Computed values

compound  space group  method  remark  result  experiment
Gd6CoTe2  #189  r2SCAN  -  maximum local magnetic moment 7.45 μ_B; μ0M 2.20 T; Fermi-level spin polarization magnitude 5 %  -
Li2FeSiO4  #74  r2SCAN+U  -  maximum local magnetic moment 3.28 μ_B; μ0M 0.00 T; E(lowest non-FM order) − E(FM) -2 meV per magnetic atom  -
Li2CrO3  R-3c  r2SCAN+U  -  maximum local magnetic moment 1.88 μ_B; μ0M 0.50 T; Fermi-level spin polarization magnitude 100 %; E(lowest non-FM order) − E(FM) 20 meV per magnetic atom  -
Cr3Co2AsN  #227  LDA  the magnetic order is undecided  maximum local magnetic moment 0.72 μ_B; μ0M 0.00 T; Fermi-level spin polarization magnitude 0.0 %; E(lowest non-FM order) − E(FM) 0.0 meV per magnetic atom  -
HfV2N  #129  r2SCAN  -  maximum local magnetic moment 1.32 μ_B; μ0M 0.00 T; Fermi-level spin polarization magnitude 0.0 %  -
SrCrO2  #123  PBE0  -  maximum local magnetic moment 2.85 μ_B; μ0M 0.00 T; E(lowest non-FM order) − E(FM) -254 meV per magnetic atom  -
KEuCl3  #63  r2SCAN+rVV10  the magnetic order is undecided  maximum local magnetic moment 6.87 μ_B; μ0M 0.58 T; E(lowest non-FM order) − E(FM) 0.0 meV per magnetic atom  -
LiMnPtGe  #216  r2SCAN  -  maximum local magnetic moment 3.95 μ_B; μ0M 0.83 T; Fermi-level spin polarization magnitude 54 %; E(lowest non-FM order) − E(FM) 151.8 meV per magnetic atom  -
MnCrS2  #12  r2SCAN  -  maximum local magnetic moment 4.26 μ_B; μ0M 0.18 T; Fermi-level spin polarization magnitude 100 %; E(lowest non-FM order) − E(FM) -154 meV per magnetic atom  -
FeO(OH)  Pna21  PBE  -  maximum local magnetic moment 3.20 μ_B; μ0M 0.00 T; E(lowest non-FM order) − E(FM) -607 meV per magnetic atom  FeO(OH) (α (goethite), Pnma): ordered moment 4 μB (for Fe); FeO(OH) (goethite, Pnma): saturation magnetisation 0.0025 T (weak moment from uncompensated spins at vacancies)
Na4EuSi2Te6  #5  PBE  -  maximum local magnetic moment 6.86 μ_B; μ0M 0.20 T; E(lowest non-FM order) − E(FM) 0.0 meV per magnetic atom  -
EuAuSi  #44  r2SCAN  -  maximum local magnetic moment 6.81 μ_B; μ0M 1.29 T; Fermi-level spin polarization magnitude 71 %; E(lowest non-FM order) − E(FM) 17 meV per magnetic atom  -
KNa2Mn3As3  #129  r2SCAN  -  maximum local magnetic moment 4.01 μ_B; μ0M 0.00 T; E(lowest non-FM order) − E(FM) -433 meV per magnetic atom  -
Fe2Ga3  #83  r2SCAN  -  maximum local magnetic moment 2.05 μ_B; μ0M 0.67 T; Fermi-level spin polarization magnitude 15 %; E(lowest non-FM order) − E(FM) 7.3 meV per magnetic atom  -
KNiO2  C2/m  r2SCAN+rVV10  the magnetic order is undecided  maximum local magnetic moment 0.85 μ_B; μ0M 0.25 T; E(lowest non-FM order) − E(FM) 0.0 meV per magnetic atom  -
NiPd3O6  #71  r2SCAN+U  the magnetic order is undecided  maximum local magnetic moment 1.72 μ_B; μ0M 0.11 T; Fermi-level spin polarization magnitude 75 %; E(lowest non-FM order) − E(FM) -0.3 meV per magnetic atom  -
K3MoAsF5  P-1  r2SCAN+U  -  maximum local magnetic moment 1.65 μ_B; μ0M 0.00 T; E(lowest non-FM order) − E(FM) -55 meV per magnetic atom  -
MnRhAs  #189  r2SCAN  -  maximum local magnetic moment 3.94 μ_B; μ0M 0.00 T; Fermi-level spin polarization magnitude 0.0 %; E(lowest non-FM order) − E(FM) -15 meV per magnetic atom  ordered moment 3.55 μB (for Mn, roughly, at 6 K, by neutron diffraction)
Ti2CoH8  #139  r2SCAN  -  maximum local magnetic moment 1.43 μ_B; μ0M 0.00 T; Fermi-level spin polarization magnitude 0.0 %; E(lowest non-FM order) − E(FM) -67 meV per magnetic atom  -
K2Fe3CuAs4  #46  r2SCAN+rVV10  -  maximum local magnetic moment 2.83 μ_B; μ0M 0.00 T; Fermi-level spin polarization magnitude 0.0 %; E(lowest non-FM order) − E(FM) -255 meV per magnetic atom  -
Fe3Os2  #166  r2SCAN  -  maximum local magnetic moment 2.88 μ_B; μ0M 0.46 T; Fermi-level spin polarization magnitude 5 %; E(lowest non-FM order) − E(FM) -68 meV per magnetic atom  -
Zn3FeSe4  #115  r2SCAN  -  maximum local magnetic moment 3.29 μ_B; μ0M 0.00 T; E(lowest non-FM order) − E(FM) -151 meV per magnetic atom  -
K2ReI2Cl4  I4/m  r2SCAN+rVV10  -  maximum local magnetic moment 1.82 μ_B; μ0M 0.00 T; E(lowest non-FM order) − E(FM) -13 meV per magnetic atom  -
rocksalt MnS  -  PBE  -  maximum local magnetic moment 4.37 μ_B; μ0M 1.63 T  ordered moment 5 μB (α, for Mn, low temperature, neutron diffraction)